Computed values

r2SCAN run on YNi₂B₂C (I4/mmm) (remark: metallic, and in good metals electrons carry most of the heat) finished: κe (Wiedemann–Franz, 300 K) = 22 W/(m·K), bulk/shear modulus ratio = 2.38, compressional wave velocity = 7.00 km s⁻¹, shear-wave speed cs = 3.63 km s⁻¹, average elastic wave velocity vm = 4.07 km s⁻¹, Debye characteristic temperature = 549 K, minimum lattice thermal conductivity = 1.6 W/(m·K) [measured: Debye temperature = 501 K (single crystal, 77 K, from elastic constants, from ultrasonic single-crystal elastic constants)]
r2SCAN run on MgPtIn (F4̄3m) (remark: metallic, and in good metals electrons carry most of the heat) finished: κe (Wiedemann–Franz, 300 K) = 110 W/(m·K), bulk/shear modulus ratio = 3.80, compressional wave velocity = 3.78 km s⁻¹, shear-wave speed cs = 1.67 km s⁻¹, average elastic wave velocity vm = 1.88 km s⁻¹, Debye characteristic temperature = 203 K, minimum lattice thermal conductivity = 0.52 W/(m·K)